Computed values

* ilmenite-type manganese metastannate (R-3), +3% biaxial strain in (0001), no Poisson relaxation: DFT (PBEsol) average nearest-neighbour interatomic distance 2.107 Å, shortest bond length from Mn to its first coordination sphere 2.137 Å, longest center-to-vertex distance in the Mn coordination polyhedron 2.381 Å
* NiHgAs (P4/nmm), pressurized to 1.5 GPa: PBE+SOC mean atomic volume 17.4 Å^3/atom
* scandium aluminate (ScAlO3) (R3c): DFT-LDA electron band mass 3.09 m_0
* ScMgS2I (I-4m2): PET-MAD-S 1.6+D3(BJ) (machine-learned potential) (remark: without LO-TO splitting) top zone-centre optical mode 369 cm-1
* HfNb3O8 (Pmmm): SevenNet-l3i5 (machine-learned potential) (remark: without LO-TO splitting) top zone-centre optical mode 679 cm-1
* Al2GaY3N6 (P3m1): PET-OMat-S (machine-learned potential) c44 27.15 GPa
* TiZrHfN3 (P3m1): DFT-LDA mean atomic volume 10.7 Å^3/atom
* ZrN (Fm-3m), on the lattice of TiN: DFT (PBE) density of states within about 0.2 eV of the Fermi energy 0.259 states/eV per atom, ⟨vF⟩ 12.29 10⁵ m/s
* Sn3N4 (I-43d): LAK electron band mass 0.12 m_0
* ordered Sn0.2Si0.1Ge0.7C (C2), sheared by +1.5% between the [100] and [001] axes: PET-OMat-S+D3(BJ) (machine-learned potential) energy difference ΔE with respect to the unstrained lattice 1.669 meV atom⁻¹, shear stress 2.687 GPa
* BiCaO3 (P2_1/c): MACE-MPA-0 (machine-learned potential) mean atomic volume 14.9 Å^3/atom
* ordered MgSn0.5Ge0.5N2 (Pc), under biaxial strain of +1% in the (001) plane: DFT (PBE) directional harmonic mean hole mass ⟨1/mh*⟩⁻¹ 0.480 m_0
* rock salt silicon carbide: PET-OMAD-S (machine-learned potential) total-energy difference E − E_R3m 657.8 meV atom⁻¹
* Al5GaP6 (Cm): rSCAN (remark: doubtful) electron band mass 0.35 m_0
* FeSc3Y3Sb2 (Amm2), uniaxial [010] strain of +1%: r2SCAN meta-GGA mean atomic volume 24.6 Å^3/atom
* ZnMg5O6 (C2/m), under biaxial strain of +2% in the (001) plane: DFT (PBE) electron band mass 0.31 m_0
* GeSSe, ultrathin sheet, cell parameters taken from SnSSe: HSE06@PBE calculated band-gap energy 1.10 eV
* Ni4MgSi (P-6m2), at 10 GPa: DFT (PBEsol) cell parameter a 3.920 Å, lattice constant c 4.828 Å, D_calc 7.422 g/cm^3, average nearest-neighbour interatomic distance 2.294 Å, mean distance between the silicon site and the 11 closest atoms 2.448 Å
* Ni3PtSi4 (Pm), under biaxial strain of -1.2% in the (010) plane: DFT (PBE) longest center-to-vertex distance in the Ni coordination polyhedron 2.787 Å, (010) out-of-plane strain 1.575 %
* Bi3AsSe6, ultrathin sheet: PBE0@PBE (remark: doubtful) electron affinity 4.73 eV
* SnHgSeTe (Ima2): SevenNet-0 (machine-learned potential) lowest optical phonon frequency at Γ (imaginary shown as negative) 15.39 cm-1
* sinoite (disilicon dinitride oxide), under biaxial strain of +1.2% in the (001) plane: PET-OMat-S (machine-learned potential) mean atomic volume 12.4 Å^3/atom [experimental value: unstrained Si2N2O (Cmc21): volume 11.76 Å³/atom (diffraction)]
* Ba2SrTeO6 (R-3): DFT (PBEsol) mean atomic volume 15.7 Å^3/atom
* Pb3Ge5 (Pm): MS2 mean atomic volume 28.0 Å^3/atom